Calculated properties

| crystal | space group | lab value | method | mean atomic volume [Å3/atom] |
|---|---|---|---|---|
| CsSc$_{7}$Ir$_{4}$Pt$_{4}$Al$_{3}$Te$_{2}$ | Pmmm | - | r2SCAN | 20.4 |
| CaCuF$_{4}$ | I4/mcm | volume 12.43 Å³/atom (diffraction) | r2SCAN+rVV10 | 12.3 |
| BaZr$_{4}$N$_{6}$ | P2/c | - | revTPSS | 15.5 |
| CaScHf$_{2}$N$_{4}$ | Imma | - | r2SCAN | 12.2 |
| Cu$_{3}$As | P6$_{3}$/mmc | Cu3As (P-3c1): volume 13.48 Å³/atom (diffraction) | rev-vdW-DF2 | 14.0 |
| ZnIn$_{2}$SnSb$_{4}$ | I$\bar{4}$2m | - | r2SCAN+rVV10 | 32.9 |
| Cs$_{12}$Ag$_{5}$BiAuTa$_{5}$Te$_{20}$Se$_{4}$ | F222 | - | r2SCAN+rVV10 | 39.2 |
| Ir$_{9}$CdSn$_{8}$Bi$_{2}$ | P$\bar{3}$m1 | - | r2SCAN | 20.7 |
| Ta$_{10}$Ir$_{2}$Ga$_{3}$ | Pnnm | - | r2SCAN | 16.6 |
| Cs$_{2}$AgVSe$_{4}$ | Fddd | - | r2SCAN+rVV10 | 32.7 |
| Rb$_{2}$In$_{4}$Se$_{7}$ | P31c | - | r2SCAN+rVV10 | 33.7 |
| Sr$_{23}$SnSi$_{8}$O$_{40}$ | P4 | - | r2SCAN | 14.5 |
| PbPa$_{2}$O$_{6}$ | Immm | - | r2SCAN | 13.8 |
| Cu3Au-type HfIr$_{3}$ | - | volume 15.23 Å³/atom (diffraction) | r2SCAN | 15.3 |
| HoWO4Br | P-1 | - | r2SCAN | 17.7 |
| inverse-Heusler Sc$_{2}$FeSi | - | - | r2SCAN+rVV10 | 15.2 |